orthorhombic ordered Ba₀.₇₅Ca₀.₂₅Se (space group Cmmm) was studied in SCAN+rVV10, where its calculated maximum bandgap in the neighbourhood of the Fermi energy equals 2.271 eV and its calculated highest occupied to lowest unoccupied eigenvalue gap equals 2.271 eV. Within HSE06, a neutral interstitial Ar atom in monoclinic Cu₂KSe₄Ta (space group Pm) (32-atom cell) is found to have a calculated maximum bandgap in the neighbourhood of the Fermi energy of 2.617 eV and a calculated highest occupied to lowest unoccupied eigenvalue gap of 2.617 eV. A neutral Nb interstitial in monoclinic NbO₁₄TaY₆ (space group C2/m) (44-atom cell) was studied in DD-PBE0 (remark: doubtful), where its calculated maximum bandgap in the neighbourhood of the Fermi energy equals 2.521 eV. Within DSH, P-site Sb in tetragonal H₄IP (space group P4/nmm) (1 in 8) is found to have a calculated maximum bandgap in the neighbourhood of the Fermi energy of 5.630 eV and a calculated highest occupied to lowest unoccupied eigenvalue gap of 5.630 eV. In the lab, undoped In2O3 (Ia-3) shows a band gap of 2.62 eV (single crystal, indirect forbidden, optical absorption). In-site Sb (site 1 of 2) in bixbyite In₂O₃ (space group Ia3̄) (1 in 16) was studied in HISS, where its calculated maximum bandgap in the neighbourhood of the Fermi energy equals 2.219 eV and its calculated highest occupied to lowest unoccupied eigenvalue gap equals 1.610 eV. In the lab, undoped GeMgO3 (Pbca) shows an optical gap of 5.68 eV (polycrystal, 295 K, diffuse reflectance). Within HSE06, Ge-site Nb in ilmenite-type GeMgO₃ (1 in 8) is found to have a calculated maximum bandgap in the neighbourhood of the Fermi energy of 3.872 eV, a calculated highest occupied to lowest unoccupied eigenvalue gap of 1.876 eV, a total spin moment per cell of 1 μ_B and a largest on-site spin moment of 0.741 μ_B. In the lab, undoped O3TiZn (R-3) shows a band gap of 3.1 eV. Zn-site Au in ecandrewsite (O₃TiZn) (1 in 8) was studied in HISS (remark: doubtful), where its calculated maximum bandgap in the neighbourhood of the Fermi energy equals 2.837 eV. A neutral Rb vacancy in RbK4CuSb2 (space group R-3m) (32-atom cell) was studied in DD-RSH-CAM, where its calculated maximum bandgap in the neighbourhood of the Fermi energy equals 1.165 eV, its calculated highest occupied to lowest unoccupied eigenvalue gap equals 0.463 eV, its total spin moment per cell equals 1 μ_B and its largest on-site spin moment equals 0.094 μ_B.